First-principles data

With HSEsol, we obtain for CoCu3Al6 [P3m1] a calculated E_g of 0.00 eV.
Calculations on triclinic CI5NS2 [P-1] with PET-MAD-S 1.6+D3(BJ) (machine-learned potential) (remark: doubtful: it relaxed to a cell whose proportions differ from the given one's by over 8%) yield a compression modulus of 8 GPa.
Calculations on orthorhombic CaGaF5 [Immm] with MACE-MPA-0 (machine-learned potential) yield a volume of 15.0 Å³ per atom.
With hybrid DFT (HSE06), we obtain for orthorhombic Bi3NbO7 [C2221] a calculated min. direct gap of 3.180 eV.
With SevenNet-0+D3(BJ) (machine-learned potential), we obtain for monoclinic In3Al2Sb3As2 [Cm] a volume of 29.7 Å³ per atom.
Calculations on trigonal AuCu3Sn4 [P-3m1] with PET-MAD-S 1.6 (machine-learned potential) yield a modulus of rigidity (Hill average) of 28.59 GPa, a Hill-averaged Young's modulus of 76.96 GPa, an elastic stiffness c11 of 112.8 GPa, an elastic stiffness c12 of 77.17 GPa, an elastic stiffness c13 of 53.99 GPa and an elastic stiffness c33 of 155.6 GPa.
Calculations on cubic Mo4NiGaS8 [F-43m] with hybrid DFT (HSE06) yield a density of electronic states g(E) within roughly 0.4 eV on either side of the Fermi level of 0.403 states/eV per atom.
With DFT (r2SCAN), we obtain for trigonal Pb4Mg2Se5Te [P-3m1] a compression modulus of 53 GPa.
Calculations on Al4ZrTi2O12 [R-3] (+3% uniaxial strain along [11-20], other dimensions held) with hybrid DFT (HSE06) yield a calculated E_g of 4.59 eV.
Calculations on rhombohedral IrCu6 [R-3m] with GAM yield a density of electronic states g(E) within roughly 0.2 eV on either side of the Fermi level of 0.466 states/eV per atom.
Calculations on monoclinic Pb5S6 [C2/m] with hybrid DFT (HSE06) yield a calculated E_g of 0.00 eV.
Calculations on orthorhombic Y3GaO6 [Cmc21] (pressurized to 2.5 GPa) with hybrid DFT (HSE06) yield a calculated E_g of 5.47 eV. Experimentally, Y3GaO6 (Cmc21) at ambient pressure has a band gap of 5.49 eV (powder, UV-visible absorption).